Calculated properties

hexagonal close-packed Tm, -2% [11-20] uniaxial strain / DFT (PBEsol) / cell volume per atom 31 Å^3/atom [experiment: unstrained Tm (P63/mmc): volume = 30.27 Å³/atom (diffraction)]
Al5GaP6 (Cm, monoclinic), +3% biaxial strain parallel to (100) / GLLB-SC / directionally averaged hole effective mass (harmonic mean) 0.375 m_0
MnTaZr (Imma, orthorhombic) / DFT (PBE) / a-axis lattice constant 5.240 angstrom / b-axis length 5.560 angstrom / c 7.148 angstrom / crystallographic density D_x 10.43 g cm⁻³ / mean nearest-neighbour distance 2.719 angstrom / min. Mn–1NN distance 2.616 angstrom
Al5P2As3 (R3m) / DFT (PBEsol) / directionally averaged hole effective mass (harmonic mean) 0.306 m_0
Hf3W5N8 (Pmm2) / DFT (PBEsol) / cell volume per atom 10 Å^3/atom
TiZrPb2O6 (P4/mmm, tetragonal) / DFT (PBEsol) / cell volume per atom 13 Å^3/atom
NiAl (R-3m, rhombohedral), cell parameters taken from AlCu / DFT-LDA / net magnetic moment μ 0.0 Bohr magnetons per atom
GaTi2B (P6_3/mmc, hexagonal) / DFT (PBEsol) / computed band-gap energy 0.0 eV
AgGaSSe (Pm), -2.25% biaxial strain in the (010) plane / PBE+D3(BJ) / b-axis length 3.867 angstrom / c 10.17 angstrom / crystallographic density D_x 6.487 g cm⁻³ / mean nearest-neighbour distance 2.499 angstrom / min. Ag–1NN distance 2.472 angstrom / out-of-plane strain ε_⊥ for the (010) orientation 2.146 %
Sr3CuFe2O6 (P4/mmm) / r²SCAN+rVV10 / cell volume per atom 13 Å^3/atom
W2Se3S, sheet / DFT (PBEsol) (remark: doubtful) / ionisation energy 5.4 eV
AgCoW2 (Pmmm, orthorhombic) / DFT (PBEsol) / density of states within about 0.2 eV of the Fermi energy 0.953 states/eV per atom / average band velocity magnitude at E_F 3.118 10⁵ m/s / spin polarization near the Fermi level 18.10 % / largest local magnetic moment (spin contribution) 0.478 μ_B
GaInSSe, sheet / rSCAN / EA 4.4 eV
SnO2 (P6_222, hexagonal) / PET-MAD-S 1.6 (machine-learned potential) / cell volume per atom 23 Å^3/atom [experiment: SnO2 (P42/mnm): volume = 11.92 Å³/atom (diffraction)]
TiHfN2 (P4/mmm, tetragonal), +1% biaxial strain parallel to (001) / LAK / density of states within about 0.2 eV of the Fermi energy 0.426 states/eV per atom / average band velocity magnitude at E_F 7.190 10⁵ m/s / average in-plane stress (σ_xx + σ_yy)/2 (tensile > 0) 5.694 GPa
Sn3Cd3SSe5 (P3m1, trigonal) / WC / computed minimum direct energy gap 0.903 eV
FeNa4O3 (Cc, monoclinic) / hybrid DFT (HSE06) / net magnetic moment μ 0.5 Bohr magnetons per atom
TaCrO4 (I4_1md, tetragonal), +1.6% biaxial strain parallel to (110) / DFT (PBEsol) / net magnetic moment μ 0.5 Bohr magnetons per atom
ScP2S4I (P4/mmm, tetragonal), at a pressure of 4.5 GPa / DFT (PBEsol) / density of states within about 0.2 eV of the Fermi energy 0.271 states/eV per atom
Ti3HfO8 (Cm, monoclinic), at a pressure of 5 GPa / DFT (PBE) / cell volume per atom 12 Å^3/atom
CdSc2Te4 (I-4) / DFT-LDA / cell volume per atom 33 Å^3/atom
RuIr (R-3m), on the lattice of RuNi / DFT (PBEsol) / computed band-gap energy 0.0 eV
ZrI4 (P-43m), -2% biaxial strain in the (001) plane / PBE0@PBE / computed band-gap energy 4.3 eV
GeCSi6 (Pm, monoclinic), -1.5% biaxial strain parallel to (001) / DFT (r2SCAN) / density of states within about 0.2 eV of the Fermi energy 0.085 states/eV per atom
HgBa2B2O6 (R-3m, rhombohedral) / DFT (PBE) / ΔE_f -2.2 eV atom⁻¹
ZrHf3O8 (Amm2, orthorhombic), +1.6% biaxial (100) strain at constant perpendicular cell length / PET-OMAD-S+D3(BJ) (machine-learned potential) / E(ε) − E(0) 6.882 meV atom⁻¹ / average in-plane stress (σ_xx + σ_yy)/2 (tensile > 0) 6.117 GPa
MoW2 (P-3m1), on the lattice of TiW2 / DFT (PBE) / density of states within about 0.2 eV of the Fermi energy 0.489 states/eV per atom / average band velocity magnitude at E_F 8.050 10⁵ m/s
H2MnO2, sheet, isotropic in-plane strain of +1% / PW91 / largest local magnetic moment (spin contribution) 4.620 μ_B / E(ε) − E(0) 0.865 meV atom⁻¹ / mean in-plane 2D stress (positive = tensile) 0.721 N/m
SnCrLa3O8 (Cmcm, orthorhombic) / PBE+U / ΔE_f -3.1 eV atom⁻¹
WMo3S8 (Imm2, orthorhombic), +1% [100] uniaxial strain / PBE+D3(BJ) / cell volume per atom 17 Å^3/atom
cubic perovskite TiBaO3 / DFT (PBEsol) (remark: without LO-TO splitting) / top zone-centre optical mode 466 1/cm [experiment: TiBaO3 (P4mm): highest zone-centre phonon = 519 cm⁻¹ (polycrystal, Raman)]
HfSi5N8 (I-4, tetragonal) / PET-OMat-S (machine-learned potential) (remark: doubtful: the cell is unstable against strain in DFT) / G_H 64.08 GPa / E_VRH 175.2 GPa / elastic stiffness coefficient c11 268.6 GPa / elastic stiffness coefficient c12 249.7 GPa / elastic stiffness coefficient c13 170.7 GPa / elastic stiffness coefficient c33 272.5 GPa